Q: What does DFT-r2SCAN give for YZr2 (space group P6/mmm)?
A: The magnetic moment is 0.0 μB per atom.

Q: What does DFT-r2SCAN give for La2RuN3(0 0 1) surface (space group Immm)?
A: The surface energy is 1.1 J/m².

Task: estimate the PET-MAD result for the (112) surface of LaRu2ZnP (space group P4/nmm).
Answer: adsorption energy of whole N2 by a learned potential, which relaxed the structures -0.85 eV

Task: estimate the r²SCAN+U result for Ba2NiPtO6 (space group P21/m).
Answer: density 7.19 g/cm³

Q: What does r²SCAN+rVV10 give for PdAlF7 (space group P2_1/c)?
A: The density is 4.37 g/cm³, the energy above competing phases is 36 meV/atom and the cohesive energy is 4.07 eV/atom.

Task: estimate the DFT-r2SCAN result for Rb2CaSiO4(1 0 1) surface (space group Pca2_1) (remark: perhaps lowered by a distortion).
Answer: surface energy 0.6 J/m²

Task: estimate the DFT-r2SCAN result for the (110) surface of Fe9Ga (space group P4/m).
Answer: surface energy 2.3 J/m²

Q: What does DFT-r2SCAN give for Pd3Te2 (space group I4_132)?
A: The volume is 22 Å³ per atom.

Q: What does DFT-r2SCAN give for RhF3(01-12) surface (space group R-3c)?
A: The ionization energy is 7.9 eV.

Task: estimate the an optimally tuned hybrid with spin-orbit coupling result for LiThSnP3 (space group P-3m1).
Answer: calculated band gap 0.8 eV

Q: What does DFT-r2SCAN give for Zr2Nb2C3 (space group C2/m)?
A: The volume is 14 Å³ per atom.

Task: estimate the DFT-r2SCAN result for bixbyite In2O3 (space group Ia-3) (no spin).
Answer: volume 13 Å³ per atom
When In2O3 (Ia-3) is measured, the volume is 12.94 Å³/atom (diffraction).

Task: estimate the DFT-r2SCAN result for CsHf2V3O12 (space group P2_13).
Answer: shear modulus 40 GPa and Young's modulus 100 GPa

Task: estimate the DFT-PBEsol result for GaVO4 (space group C2/m).
Answer: density 4.49 g/cm³ and energy above competing phases 30 meV/atom

Task: estimate the DFT-r2SCAN result for SrHf(BO3)2(10-17) surface (space group R-3) (remark: perhaps lowered by a distortion).
Answer: surface energy 0.8 J/m²

Q: What does DFT-r2SCAN give for Cr2CoB2 (space group P4/mbm)?
A: The formation energy is -0.3 eV per atom.